DFT results

According to DFT-HSE06, intermetallic V2MoAl (space group Ama2, no. 40) has a theoretical bandgap of 0.00 eV.

According to DFT (LDA), intermetallic MnCo2 (space group Fd-3m, no. 227) has a theoretical bandgap of 0.00 eV.

At the HISS level, GeSb4Se7 (space group P-3m1, no. 164) (+4.5% [1-100]/[0001] shear strain) shows a theoretical bandgap of 0.47 eV.

At the DFT-r2SCAN level, HgSnSe (space group P3m1) shows a theoretical bandgap of 0.18 eV.

According to PBEsol+DMFT, MgSc3Mn2 (space group P4/mmm) has a theoretical bandgap of 0.00 eV.

At the DFT-HSE06 level, Zr4GeC2As (space group P-6m2, no. 187) shows a theoretical bandgap of 0.00 eV.

According to QSGW, lonsdaleite Si ((10-10) biaxial strain, ε = +3%) has a theoretical bandgap of 0.73 eV. In experiments on unstrained Si (4-layer polytype, P63/mmc), the band gap is 1.2 eV (optical transmission).

At the DFT-HSE06 level, In2AlAsSb2 (space group I-4m2, no. 119) shows a theoretical bandgap of 0.73 eV.